Calculations on GaInAsSb in Pmm2, #25 (+0.75% biaxial strain in the (010) plane) with PBEsol+D3(BJ) yield a computed energy band gap of 0.00 eV.

With DFT (PBE), we obtain for AlScTe2H2 in Pmm2, #25 (at 8 GPa) (remark: doubtful: it relaxed to a cell whose proportions differ from the given one's by over 8%) a computed energy band gap of 0.00 eV.

Calculations on AlGa2ScO6 in R3, #146 (-1.5% biaxial strain in the (0001) plane) with HSEsol yield a computed energy band gap of 5.57 eV.

With HSE06@PBE, we obtain for SnCdO2 in P4mm, #99 a computed energy band gap of 1.01 eV.

With revPBE, we obtain for galena (PbS) in Fm-3m a computed energy band gap of 0.36 eV. In the lab, it shows a band gap of 0.41 eV (cubic, 298 K).

With DFT (PBE), we obtain for AlGa2As3 in P3m1, #156 (P3m1 order with 17% unlike pairs) a computed energy band gap of 0.53 eV.

Calculations on GeBi3SbTe7 in P3m1, #156 (-3% biaxial strain in the (0001) plane) with DFT (PBE) yield a computed energy band gap of 0.30 eV.

Calculations on MgCu2-type SrAl2 in Fd-3m with PBEsol+D3(BJ) yield a computed energy band gap of 0.00 eV.

Calculations on Al3In2P5 in Imm2, #44 (-2% biaxial strain in the (100) plane) with HSE06@PBE yield a computed energy band gap of 1.87 eV.

With GW (G₀W₀@PBE), we obtain for CdLiF3 in Pm-3m, #221 a computed energy band gap of 5.38 eV.

Calculations on AlInSe3 in R-3c, #167 (at 6 GPa) with DFT-LDA yield a computed energy band gap of 0.00 eV.

Calculations on ZrSi2N4 in R3m with HSE06@PBE yield a computed energy band gap of 3.47 eV.

With r2SCAN meta-GGA, we obtain for Pb3ZrSn2O9 in P4mm a computed energy band gap of 2.41 eV.

Calculations on K2NiF4-type strontium orthotitanate (+2% biaxial strain in the (110) plane) with HSE06 hybrid DFT yield a computed energy band gap of 3.39 eV. Experiment gives unstrained Sr2TiO4 (I4/mmm) a band gap of 3.52 eV (powder, 295 K, diffuse reflectance).

With HSE06@PBE, we obtain for HfP2S6 in Fdd2, #43 a computed energy band gap of 3.45 eV.

Calculations on ReWMo2S8 in P-6m2 with DFT-LDA yield a computed energy band gap of 0.00 eV.

With DFT (PBE), we obtain for PtNiSi2 in Pmn21 (+0.8% biaxial strain in the (100) plane) a computed energy band gap of 0.00 eV.

Calculations on Nb5C2N3 in R-3m (-1.2% biaxial strain in the (0001) plane) with DFT (PBEsol) yield a computed energy band gap of 0.00 eV.

Calculations on HInO2 in Pmn21, #31 (-3.6% biaxial strain in the (001) plane) with DFT (PBE) yield a computed energy band gap of 1.92 eV. Measurements on HInO2 (Pmn21) find an optical gap of 3.7 eV (at an unstated temperature, by diffuse reflectance, on a powder).

Calculations on HfSi2O6 in C2, #5 with DFT (PBEsol) yield a computed energy band gap of 4.98 eV.

Calculations on CsH2SbO4 in P21, #4 (-1.5% biaxial strain in the (001) plane) with HSE06@PBE yield a computed energy band gap of 4.51 eV.

Calculations on cadmium metastannate (CdSnO3) in C2/m, #12 (+2% biaxial strain in the (010) plane) with HSE06@PBE yield a computed energy band gap of 1.86 eV. Experimentally, unstrained CdSnO3 (perovskite) has a band gap of 3.0 eV.

Calculations on RuSb4 in P21/c, #14 with HSE06 hybrid DFT yield a computed energy band gap of 0.00 eV.

With DFT (PBEsol), we obtain for 2H-tungsten diselenide a computed energy band gap of 0.95 eV. Experimentally, WSe2 (P63/mmc) has a band gap of 1.3 eV (2H, time-resolved ARPES).

With DFT (PBEsol), we obtain for ZrHf2O6 in I4/mmm, #139 (at 8 GPa) a computed energy band gap of 3.58 eV.

With RPBE, we obtain for MoWN2 in Pmm2, #25 a computed energy band gap of 0.00 eV.

With HSEsol, we obtain for CdCaO2 in P4/mmm, #123 a computed energy band gap of 0.00 eV. Experiment gives Cd0.5Ca0.5O (alloy, Fm-3m) an optical gap of 2.83 eV.

With DFT-LDA, we obtain for NbZr2Ge6 in C222, #21 (on the lattice of Ta2NbGe6) a computed energy band gap of 0.00 eV.

With revPBE, we obtain for Ga2InAlO6 in R3, #146 a computed energy band gap of 2.19 eV.

With r2SCANh, we obtain for CuNaClI in R3m, #160 (at 2 GPa) a computed energy band gap of 2.90 eV.

With LDA (VWN), we obtain for GaBP2 in P3m1 a computed energy band gap of 0.32 eV.

With r2SCAN meta-GGA, we obtain for FeAgC2O6 in R-3, #148 (-2% uniaxial strain along [0001]) (remark: not the ground state) a computed energy band gap of 0.83 eV.